Calculated properties

RPBE run on Li2PdO2 in Immm (remark: without LO-TO splitting) finished: highest zone-center phonon = 584 cm⁻¹
LDA run on alpha-NaS, under an applied pressure of 0.5 GPa (remark: doubtful; without LO-TO splitting) finished: highest zone-center phonon = 472 cm⁻¹; vs experimental value: NaS (P63/mmc) at ambient pressure: highest zone-centre phonon 450 cm⁻¹ (powder, Raman)
PET-OMat-S (machine-learned potential) run on Cs2BaSnI6 in P4/m (remark: without LO-TO splitting) finished: highest zone-center phonon = 129 cm⁻¹
PBEsol run on LiAgO in F-43m (remark: without LO-TO splitting) finished: highest zone-center phonon = 261 cm⁻¹
MACE-MPA-0 (machine-learned potential) run on orthorhombic RuB2, +2.4% biaxial strain parallel to (001), zero out-of-plane strain (remark: without LO-TO splitting) finished: highest zone-center phonon = 607 cm⁻¹
r2SCAN run on ordered Mo0.5W0.5O3 in P4/mmm, no. 123, biaxially strained by +1.5% in the (001) plane (remark: without LO-TO splitting) finished: highest zone-center phonon = 937 cm⁻¹
PET-OMat-S (machine-learned potential) run on Li2GeWS6 in R3 (remark: without LO-TO splitting) finished: highest zone-center phonon = 423 cm⁻¹
CHGNet 0.3.0 (machine-learned potential) run on AlAs, biaxially strained by -0.5% in the (001) plane (remark: without LO-TO splitting) finished: highest zone-center phonon = 206 cm⁻¹; vs experimental value: unstrained AlAs (zinc blende, F-43m): highest zone-centre phonon 363 cm⁻¹ (Raman)